DFT-PBE run on Nb4BPTe2 (#164) finished: volume = 18 Å³ per atom
DFT-PBEsol run on MoB2 (P63/mmc) finished: volume = 9 Å³ per atom; vs observed: MoB2 (P6/mmm): volume 8.27 Å³/atom (diffraction)
rev-vdW-DF2 run on ordered MoS1.25Se0.25Te0.5 (#8), +1.5% biaxial strain in the (100) plane finished: volume = 21 Å³ per atom
DFT (r2SCAN) run on SnZrMg4O8 (#10), +3% biaxial strain in the (001) plane finished: volume = 12 Å³ per atom
rigid-ion Morse (force field) run on ordered Sn0.5Ge0.25Si0.25O2 (#47) finished: volume = 10 Å³ per atom
CHGNet 0.3.0 (machine-learned potential) run on FeYO3 (#167) finished: volume = 12 Å³ per atom; vs observed: FeYO3 (Pnma): volume 11.19 Å³/atom (diffraction)
PET-OMat-S (machine-learned potential) run on TaTi3Si4 (Pmmm), +3% uniaxial strain along [100] finished: volume = 15 Å³ per atom
DFT (LDA) run on Ta2Si2CGe3 (Cmm2), at 8 GPa finished: volume = 15 Å³ per atom
PBE+U run on Co2SrSi2O8 (#5) finished: volume = 15 Å³ per atom
DFT-PBE run on stannite SnZnCu2Se4, +0.5% biaxial strain in the (100) plane finished: volume = 24 Å³ per atom; vs observed: unstrained SnZnCu2Se4 (I-42m): volume 22.93 Å³/atom (diffraction)
DFT-PBE run on KO3Br (R3m) finished: volume = 19 Å³ per atom; vs observed: volume 16.95 Å³/atom (diffraction)
DFT (LDA) run on Al2Ga4N3P3 (#156) finished: volume = 15 Å³ per atom
PET-OMAD-S+D3(BJ) (machine-learned potential) run on Ba2LaNbO6 (C2/m), -1% biaxial strain in the (001) plane finished: volume = 16 Å³ per atom; vs observed: unstrained Ba2LaNbO6 (C2/m): volume 16.10 Å³/atom (diffraction)
MACE-MPA-0+D3(BJ) (machine-learned potential) run on ordered SrZr0.5Hf0.5O3 (#38) finished: volume = 14 Å³ per atom
DFT (r2SCAN) run on ThCr2Si2-type SrPd2Sb2 (I4/mmm) finished: volume = 24 Å³ per atom
PBE+D3(BJ) run on ordered Mg0.5Zn0.5O (#156), P3m1 order with 50% unlike pairs finished: volume = 12 Å³ per atom